DFT results

Hf<sub>2</sub>Ti<sub>3</sub>N<sub>5</sub> (R-3m), +2% uniaxial strain parallel to [0001]; DFT-PBEsol; calculated electronic band gap 0.00 eV
cubic perovskite YAlO<sub>3</sub> (Pm-3m), at 10 gigapascals; DFT-PBEsol; calculated electronic band gap 2.81 eV
BaZnAsF (P4/nmm), -2.4% uniaxial strain parallel to [100]; HSE06@PBE; calculated electronic band gap 0.92 eV
In<sub>3</sub>GaN<sub>4</sub> (P3m1); PBEsol0; calculated electronic band gap 1.63 eV
NiP<sub>2</sub>SnSe<sub>6</sub> (C2); vdW-DF-C09; calculated electronic band gap 0.00 eV
AuCu<sub>2</sub>Sn (Pmmn), strained +2.25% in shear between [001] and [010]; DFT (LDA); calculated electronic band gap 0.00 eV
CsCa<sub>2</sub>Nb<sub>3</sub>O<sub>10</sub> (P4/mmm); DFT-PBE; calculated electronic band gap 1.63 eV; vs observed: CsCa2Nb3O10 (Pna21): band gap 3.65 eV (powder, diffuse reflectance)
TaNb<sub>3</sub>As<sub>2</sub>P<sub>2</sub> (Cm), biaxial ε<sub>∥</sub> = +2%, (001) plane; DFT-r2SCAN; calculated electronic band gap 0.00 eV
Hf3Ta2 (P3m1); DFT-PBEsol; calculated electronic band gap 0.00 eV
CdTiBi<sub>2</sub> (R3m), same cell size and shape as CdTiSb<sub>2</sub>; PW91 (remark: doubtful: the gap is so narrow that the bands may be crossed or inverted); calculated electronic band gap 0.12 eV
beta-CrPO<sub>4</sub>, +3% biaxial strain parallel to (001), zero out-of-plane strain; DFT-PBEsol (remark: not the ground state); calculated electronic band gap 0.55 eV
ReSSe (P-1), biaxial ε<sub>∥</sub> = +1%, (001) plane; HSE06@PBE; calculated electronic band gap 1.53 eV; vs observed: unstrained ReSSe (alloy, P-1): optical gap 1.39 eV (exciton peak in optical absorption)
PbIn<sub>9</sub> (C2); DFT-PBEsol; calculated electronic band gap 0.00 eV
CaF2-type CoSi<sub>2</sub>, strained +3% in shear between [001] and [110]; DFT (LDA); calculated electronic band gap 0.00 eV
PdSn (Pnma), biaxial ε<sub>∥</sub> = +1%, (100) plane; DFT-r2SCAN; calculated electronic band gap 0.00 eV; vs observed: unstrained PdSn (B31, Pnma): band gap 0 eV (a metal, no gap)
InGa<sub>2</sub>AlP<sub>4</sub> (Pm), +2% [001] uniaxial strain, lateral dimensions fixed; DFT (LDA); calculated electronic band gap 0.99 eV
Ge<sub>3</sub>Si<sub>5</sub> (Cmm2), at 2 gigapascals; GW (G0W0 from PBE); calculated electronic band gap 0.78 eV
WMoAl10 (P312), at 4 GPa; RPBE+SOC; calculated electronic band gap 0.00 eV
MgCdZn<sub>2</sub>S<sub>4</sub> (P3m1); HSE06@PBE; calculated electronic band gap 2.73 eV
Sn<sub>3</sub>ZnS<sub>2</sub>Se<sub>2</sub> (I4/mmm); DFT-PBE; calculated electronic band gap 0.00 eV
Ru<sub>3</sub>Al (Fm-3m), at 12 gigapascals; LAK; calculated electronic band gap 0.00 eV
NbW<sub>2</sub>MoSi<sub>8</sub> (Cmmm), biaxial ε<sub>∥</sub> = +3%, (100) plane; DFT-r2SCAN; calculated electronic band gap 0.00 eV
Pb3HfTi2O9 (P-3m1), -3% biaxial strain in the (10-10) plane; optB86b-vdW; calculated electronic band gap 1.96 eV
HfTiO<sub>4</sub> (Pmc2<sub>1</sub>); DFT (LDA); calculated electronic band gap 2.80 eV; vs observed: HfTiO4 (orthorhombic, Pbcn): optical gap 3.42 eV (film, annealed, indirect allowed transition, XPS Hf:Ti 0.38:0.62, optical absorption)